Calculated properties

MgBeO2 in P3m1 (+1.5% strain applied along the [1-100] axis) was studied in DFT (PBEsol), where its a-axis lattice constant equals 3.035 Å, its c lattice constant equals 4.804 Å, its crystallographic density D_x equals 2.862 g/cc, its average distance from each atom to its closest neighbor equals 1.714 Å, its shortest Be–neighbor distance in the first coordination shell equals 1.587 Å and its maximum first-shell bond length around beryllium equals 1.587 Å. In experiments on unstrained RbFeMo2O8 (P-3m1), a = 5.69, c = 7.48 Å. Within DFT-LDA, RbFeMo2O8 in P-3m1 (-1.5% uniaxial strain along [1-100]) is found to have an a-axis lattice constant of 5.453 Å, a c lattice constant of 7.091 Å, a crystallographic density D_x of 4.150 g/cc, an average distance from each atom to its closest neighbor of 1.855 Å, a shortest O–neighbor distance in the first coordination shell of 1.729 Å and a maximum first-shell bond length around oxygen of 1.836 Å.